First-principles data

| formula | space group | system | functional | remark | result | expt. |
|---|---|---|---|---|---|---|
| CdSnS2 | R3m | sheet, 2 layers | PBE+D3(BJ) | doubtful | electron affinity 4.45 eV | - |
| ordered AlTe0.25Se0.5S0.25 | P3m1 | As at the Se position (site 2 of 2), 1 in 8 | PBE+D3(BJ) | - | substitution energy E_sub 1.81 eV | - |
| ordered MnSi0.5Ge0.5 | P21 | (001)-oriented surface, 4.6 Å film | PBE | - | surface energy per unit area 1.45 J/m2 | - |
| zinc-blende SiC | - | neutral Si vacancy defect, 32-atom cell, Si-rich | r2SCAN | - | E_form 7.96 eV | - |
| AuIn2 | P4/nmm | (100) surface, 8.9 Å film | PBEsol | - | density of electronic states g(E) within roughly 0.2 eV on either side of the Fermi level 0.432 states/eV per atom | - |
| TiW2 | Cmmm | (010) surface, 6.7 Å film | r2SCAN | - | surface energy per unit area 2.91 J/m2 | - |
| Pt2GeSi | Pmn21 | - | PET-OMat-S (machine-learned potential) | - | V/N 16.1 A^3/atom | - |
| ordered In0.2Ga0.4Al0.4P | R3m | (11-20)-oriented surface, 7.8 Å film | vdW-DF2 | - | electron affinity 4.12 eV | - |
| L12 Zr3Al | - | (111)-oriented surface, 5.1 Å film | PBE | - | density of electronic states g(E) within roughly 0.2 eV on either side of the Fermi level 2.008 states/eV per atom | - |
| YSc4N5 | C2/m | - | MACE-MPA-0 (machine-learned potential) | - | wavenumber of the lowest-lying optical phonon at the Brillouin zone centre (negative if imaginary) 166.9 1/cm | - |
| Cd2AsCl | P3m1 | (11-20)-oriented surface, 8.9 Å film | r2SCAN | - | electron affinity 4.33 eV | - |
| TiFeB2 | Pmn21 | neutral Fe-on-Ti antisite, 32-atom cell | PBE | not the ground state | density of electronic states g(E) within roughly 0.4 eV on either side of the Fermi level 0.570 states/eV per atom; spin polarisation of the electronic states near the Fermi level -7.18 %; M_tot per cell 13.02 μB; highest spin moment of any atom 1.839 μB | - |
| cubic perovskite YAlO3 | - | - | MACE-MPA-0 (machine-learned potential) | - | V/N 10.2 A^3/atom | YAlO3 (P63/mmc): volume 12.34 Å³/atom (diffraction) |
| 4H-SnS2 | - | - | HSE06@PBE | - | theoretical bandgap 1.91 eV | band gap 2.22 eV (4-layer polytype, optical absorption) |
| PbI2 | P63mc | sheet, 1 layer | PET-MAD-S 1.6+D3(BJ) (machine-learned potential) | - | cleaving energy 0.18 J/m2 | - |
| ordered In0.25Al0.75N | P3m1 | (11-20)-oriented surface, 6.4 Å film | r2SCAN | - | IP 5.54 eV | - |
| cubic ZnS | - | Cl at the S position, 1 in 16 | PBEsol | - | cell parameter a 5.402 Å; average nearest-neighbor distance at the 4-coordinate dopant site 2.542 Å; change in average atomic volume 2.454 % | - |
| Sb2Te3 | Pnma | - | HSEsol | - | theoretical bandgap 0.65 eV | Sb2Te3 (rhombohedral, R-3m): band gap 0.3 eV |
| Ta2Mo2O11 | R-3m | - | LDA | - | theoretical bandgap 2.52 eV | - |
| CuGaAsCl | Cc | (010)-oriented surface, 3.9 Å film | PBE+D4 | - | theoretical lowest direct band-gap energy E_dir 2.182 eV | - |
| AlGaN2 | P4/mmm | - | LDA | - | ΔH_mix relative to AlN (Fm-3m) and GaN (Fm-3m) 36.14 meV/atom | - |
| CoPtNi | P2/m | (001) surface, 6.4 Å film | vdW-DF-cx | doubtful: it includes the strain energy of another functional's geometry | surface energy per unit area 2.15 J/m2 | - |
| AgCuSn | - | (001) film, about 13 Å thick, with Au for the outermost Sn | PBEsol | - | mean nearest-neighbor separation 2.653 Å; thickness excluding van der Waals radii 9.695 Å; dNN between a substituted site and the rest of the film 2.606 Å | - |
| WReO6 | P4/mmm | - | r2SCAN | - | density of electronic states g(E) within roughly 0.4 eV on either side of the Fermi level 0.165 states/eV per atom | - |